Calculated properties

ordered GaSe0.75S0.25 in P3m1, -2.4% biaxial strain in the (0001) plane by SevenNet-l3i5+D3(BJ) (machine-learned potential) (remark: without LO-TO splitting) → highest zone-center phonon 315 cm⁻¹; vs experimental value: unstrained GaSe0.75S0.25 (alloy, P-6m2): highest zone-centre phonon 324.9 cm⁻¹ (300 K, Raman scattering)
fluorite-type CoSi2 in Fm-3m, at 6 GPa by GFN1-xTB (tight binding) → volume 13.2 Å³ per atom; vs experimental value: CoSi2 (Fm-3m) at ambient pressure: volume 12.87 Å³/atom (diffraction)
B1 HfN by DFT-LDA (remark: without LO-TO splitting) → highest zone-center phonon 523 cm⁻¹
siderite (FeCO3), +3% uniaxial strain along [1-100] by PET-OMat-S (machine-learned potential) → energy relative to the unstrained cell 4.036 meV/atom, uniaxial stress, positive in tension 4.034 GPa
Y2InGaO6 in P-6m2 by DFT (PBEsol) → electron effective mass 0.37 electron masses
SnGeSiN4 in Pm by DFT (PBE) (remark: doubtful: it includes the strain energy of another functional's geometry) → formation energy -0.09 eV per atom
sodium magnesium arsenide NaMgAs in P4/nmm, -1.5% uniaxial strain along [100], other dimensions held by r2SCAN meta-GGA → mean distance to the nearest neighbour 2.759 Å, shortest distance from Mg to its first shell of neighbours 2.661 Å, longest distance from Mg to its first shell of neighbours 2.681 Å
TiO2-II in Pbcn, +1% uniaxial strain along [001] by GFN1-xTB (tight binding) → calculated band gap 2.02 eV; vs experimental value: TiO2 (Pbcn): band gap 3.18 eV (powder, nanostructure, valence-loss EELS and UV-VIS diffuse reflectance)
ordered Hf0.5Ti0.5O2 in P21/m, -2.4% biaxial strain in the (010) plane by DFT (PBE) → lattice constant a 5.944 Å, lattice constant b 3.685 Å, lattice constant c 6.760 Å, density 7.012 g/cm³, mean distance to the nearest neighbour 1.898 Å, shortest distance from Ti to its first shell of neighbours 1.744 Å; vs experimental value: unstrained Hf0.5Ti0.5O2 (Pbcn): density 7.21 g/cm³
Cu3TeS3Cl in R3m by DFT (PBEsol) (remark: doubtful) → mean electronic relative permittivity 10.54, long-wavelength refractive index (mean over directions) 3.247
ZnSnSi2O7 in C2 by DFT (PBE) → electron effective mass 0.38 electron masses
strontium hafnium manganese oxide Sr2HfMnO6 in P4/mmm by r2SCAN meta-GGA (remark: not the ground state; doubtful) → density of states within about 0.2 eV of the Fermi level 0.086 states/eV per atom, spin polarisation near the Fermi level -14.39 %
ZrTiGe2S8 in Immm by SCAN → density of states within about 0.4 eV of the Fermi level 0.168 states/eV per atom
SiGe2P4 in P21/m by HSE06 hybrid DFT → calculated band gap 0.19 eV
Rb5PI2 in P4/mmm by PBE+D3(BJ) → volume 55.4 Å³ per atom
potassium thallium aluminum hydride KTlAl2H8 in Cmmm by RPBE (remark: doubtful) → formation energy 0.03 eV per atom
body-centered cubic Ta, +2.25% shear strain between [110] and [001] by EAM (force field) → energy relative to the unstrained cell 2.488 meV/atom, shear stress 1.982 GPa
vacancy-ordered double perovskite Cs2SnCl6, +2.4% biaxial strain in the (001) plane, other dimensions held by r2SCAN meta-GGA → electron effective mass 0.67 electron masses
SiPdGe in P4/nmm by PET-OMAD-S (machine-learned potential) (remark: without LO-TO splitting) → highest zone-center phonon 328 cm⁻¹
barium iron nitride Ba3FeN3 in P63/m by MACE-MPA-0 (machine-learned potential) → shear modulus (Hill average) 23.15 GPa, Young's modulus (Hill average) 59.23 GPa, Poisson's ratio (Hill average) 0.280, longitudinal speed of sound in a polycrystal 3.805 km/s, transverse speed of sound in a polycrystal 2.105 km/s, elastic Debye temperature 245.0 K
Tl2Ga2SSe3 in P3m1 by SCAN (remark: doubtful: the gap is so narrow that the bands may be crossed or inverted) → calculated band gap 0.12 eV
TiSeTe, 2D slab by r2SCAN meta-GGA → calculated band gap 0.46 eV
titanium vanadium ruthenium oxide TiV2RuO6 in R3, +1% biaxial strain in the (0001) plane by DFT (PBEsol) → magnetic moment 0.40 μB per atom
sodium lithium manganese sulfide NaLiMn2S4 in Pmm2, +0.5% biaxial strain in the (001) plane by vdW-DF2 (remark: not the ground state) → density of states within about 0.2 eV of the Fermi level 0.416 states/eV per atom, spin polarisation near the Fermi level 79.68 %, largest spin moment on one atom 3.856 μB
ordered Cd0.5Zn0.5O in P-4m2, -0.5% biaxial strain in the (100) plane by PBEsol+SOC → volume 13.7 Å³ per atom
Ge2Sb4Se3Te5 in R3m by DFT-LDA (remark: doubtful: it includes the strain energy of another functional's geometry) → formation energy -0.13 eV per atom
sodium iron oxide Na4FeO3 in Cc, +1% uniaxial strain along [001] by r2SCAN meta-GGA (remark: doubtful) → hole mass (harmonic mean over directions) 2.814 m_e
GeSi2N4 in I-42d by r2SCAN meta-GGA (remark: without LO-TO splitting) → highest zone-center phonon 943 cm⁻¹
Cu-Zr compound CuZr in Cm, +2.4% biaxial strain in the (100) plane, other dimensions held by DFT (PBE) → density of states within about 0.2 eV of the Fermi level 1.020 states/eV per atom
manganese nickel silicide Mn2NiSi in F-43m, on the lattice of Mn2RuSi by DFT (PBE) → magnetic moment 0.98 μB per atom
wurtzite AlSb in P63mc, -0.5% biaxial strain in the (11-20) plane by DFT (PBEsol) → lattice constant a 4.336 Å, lattice constant c 7.125 Å, density 4.240 g/cm³, mean distance to the nearest neighbour 2.660 Å, shortest distance from Sb to its first shell of neighbours 2.660 Å, longest distance from Sb to its first shell of neighbours 2.670 Å; vs experimental value: unstrained AlSb (zincblende, F-43m): density 4.23 g/cm³
Sc2RuFeO6 in Pmm2 by DFT (PBEsol) → magnetic moment 0.34 μB per atom